cubic AgPb (space group #221), neutral Pb vacancy defect (VPb), 32-atom cell; LDA; DOS near E_F (about ±0.4 eV): 0.367 states/eV per atom
wolframite-type scandium tantalate (space group #13); PBEsol; average distance from Ta to its 6 nearest neighbors: 2.003 Å
HgZn4Se3Te2 (space group R3m); Stillinger-Weber (force field); bulk elastic modulus: 68 GPa
tetragonal CoGa5Y (space group #123), Mn-for-Co substitution (MnCo), 1 in 4; BLYP; DOS near E_F (about ±0.4 eV): 0.389 states/eV per atom; spin polarization near the Fermi level: -7.77 %; net magnetic moment of the simulation cell (spin only): 1.108 Bohr magnetons; maximum site-projected spin moment: 1.646 Bohr magnetons
(001)-oriented cubic sulfur surface (space group #221), 15.2 Å film; PBE (remark: doubtful: the cells may differ in a second way, such as a distortion that only some of them made, so their differences needn't come from the stated change); electron work function: 5.5 eV [observed: S (Fddd): work function = 5.4 eV]
orthorhombic lead(II) oxide (space group #31), 2D sheet, 1 layer; r²SCAN+D3(BJ); hole conductivity effective mass (directional harmonic mean): 0.608 mₑ
monoclinic GeS4Sn (space group #10); PET-MAD-S 1.6+D3(BJ) (machine-learned potential); Voigt–Reuss–Hill shear modulus: 22.21 GPa; Hill-averaged Young's modulus: 56.58 GPa; VRH Poisson's ratio: 0.274
MgO (space group P42/mnm), (100) surface, 13.9 Å film; PBE; ionization potential (IP): 5.5 eV [observed: MgO (rock-salt, Fm-3m): ionisation energy = 6.7 eV ((100) face)]
monoclinic Ga2N4ScY (space group #10); SevenNet-l3i5 (machine-learned potential); Voigt–Reuss–Hill shear modulus: 50.85 GPa; Hill-averaged Young's modulus: 139.9 GPa; VRH Poisson's ratio: 0.375; longitudinal acoustic velocity (polycrystalline average): 6.561 km/s; transverse sound velocity v_t of the polycrystalline aggregate: 2.930 km/s; elastic Debye temperature θ_D: 435.5 K
(10-10)-oriented hexagonal CdSe3Zn2 surface (space group #186), 7.1 Å film; r2SCAN; calculated lowest direct bandgap: 1.939 eV
Zr2WMoAl12 (space group Pmmm); MACE-MPA-0 (machine-learned potential); bulk elastic modulus: 136 GPa
MgCd3S4 (space group P-43m), Se substituting for S, 1 in 16; HSE06@PBE; calculated largest energy gap near the Fermi level: 2.382 eV; calculated energy separation between the highest filled and lowest empty states: 2.382 eV
Cu2In2SeS3 (space group C2), Ni substituting for Cu, 1 in 8; PBEsol; unit-cell edge length a: 12.46 Å; unit-cell edge length b: 5.549 Å; lattice parameter c: 5.542 Å; avg. dopant–NN distance (4 neighbors): 2.240 Å; per-atom volume change ΔV/V_0: -0.402 %
rhombohedral AlGa2InO6 (space group #146); PBEsol+D3; calculated largest energy gap near the Fermi level: 2.357 eV; calculated energy separation between the highest filled and lowest empty states: 2.357 eV
(001)-oriented orthorhombic titanium dioxide surface (space group #62), 18.1 Å film; PBE; ionization potential (IP): 6.6 eV [observed: TiO2 (P42/mnm): ionisation energy = 7.57 eV (single crystal, (001) face, UPS work function plus XPS valence-band edge)]
trigonal Mg2STe2Zn (space group #156); PET-OMAD-S (machine-learned potential); volume per atom: 28 Å³/atom
zinc-blende GaSb (space group F-43m), Pb substituting for Ga, 1 in 27; PBE; unit-cell edge length a: 6.250 Å; avg. dopant–NN distance (4 neighbors): 2.927 Å; per-atom volume change ΔV/V_0: 1.557 %
CsGaS2-mC16; r2SCAN; elastic Debye temperature θ_D: 160.2 K
orthorhombic AuCuSn8 (space group #21), Sb-for-Sn substitution (SbSn) (site 2 of 2), 12.5% Sb; PBEsol; DOS near E_F (about ±0.4 eV): 0.435 states/eV per atom
orthorhombic VZnZr (space group #74); PET-OMat-S (machine-learned potential) (remark: doubtful: the cell and its end members may not have kept one structure); alloy formation enthalpy from the Fd-3m parent compounds ZrV2 and ZrZn2: 32.82 meV/atom
rhombohedral CHf4N4Zr (space group #160); SCAN; DOS near E_F (about ±0.4 eV): 0.283 states/eV per atom
1T-platinum diselenide; rev-vdW-DF2 (remark: doubtful: the average over energy may be far from the value at the Fermi level itself, and can even change the other way); DOS near E_F (about ±0.4 eV): 0.300 states/eV per atom
CsI (space group Fm-3m), (110) surface, 11.1 Å film; HSE06@PBE; conduction band minimum below the vacuum level: 1.5 eV [observed: CsI (Pm-3m): electron affinity = 0.1 eV]
manganese aluminum boride MAB phase, Cu-for-Mn substitution (CuMn), 1 in 10; PBEsol; unit-cell edge length a: 2.887 Å; unit-cell edge length b: 11.03 Å; lattice parameter c: 2.803 Å; avg. dopant–NN distance (6 neighbors): 2.198 Å; per-atom volume change ΔV/V_0: 1.162 %
IrPtSi2 (space group P21/m), (010) surface, 8.9 Å film; PBEsol; electron work function: 4.9 eV
orthorhombic CrMoN2 (space group #25); LDA (remark: doubtful); volume per atom: 9 Å³/atom
ZrTiSi4 (space group F222), (110) surface, 6.4 Å film; PBE; electron work function: 3.7 eV
(100)-oriented tetragonal Al5V2 surface (space group #127), 9.0 Å film; PBEsol; average nearest-neighbor distance: 2.622 Å; vertical distance between the film's topmost and bottommost nuclei: 8.229 Å; minimum interatomic distance: 2.584 Å
monoclinic AsSbSeTe2 (space group #5), Br-for-Se substitution (BrSe) (next to 2 As and 4 Sb), 1 in 6; PBE; ΔE_sub: -0.3 eV
Ag2CuSn (space group P21/m), (010) surface, 4.6 Å film; PBEsol; surface energy per unit area: 0.9 J m⁻²
orthorhombic AlGaTi2 (space group #47); PET-MAD-S 1.6 (machine-learned potential); bulk elastic modulus: 111 GPa
AlInP2 (space group P-4m2); GFN1-xTB (tight binding); elastic Debye temperature θ_D: 328.2 K